Task: estimate the DFT-HSE06 result for ScIn2AlO6 [C2/m].
Answer: calculated bandgap 3.24 eV

Q: What does DFT-HSE06 give for Mg2HgZnTe4 [P3m1]?
A: The calculated bandgap is 1.48 eV.

Measurements on TaSe2 (2H, P63/mmc) find a band gap of 0 eV (a metal, no gap).
Q: What does sX-LDA give for 1T-TaSe2 [P-3m1]?
A: The calculated bandgap is 0.00 eV.

Task: estimate the r²SCAN+rVV10 result for AgHg2ScSe3S [Cm].
Answer: calculated bandgap 0.98 eV

Experiment gives unstrained La4Ti3O12 (R-3) a band gap of 3.9 eV (powder, diffuse reflectance).
Q: What does DFT-HSE06 give for La4Ti3O12 [R-3] ((0001)-plane biaxial strain: +0.75%)?
A: The calculated bandgap is 4.51 eV.

Q: What does DFT-r2SCAN give for Ta6PtSn [Pm-3]?
A: The calculated bandgap is 0.00 eV.

Q: What does r²SCAN+SOC give for ZnPd2In [Fm-3m]?
A: The calculated bandgap is 0.00 eV.

Task: estimate the DFT (LDA) result for Cd2SnGeP4 [I-4] ((100)-plane biaxial strain: +1.2%).
Answer: calculated bandgap 0.56 eV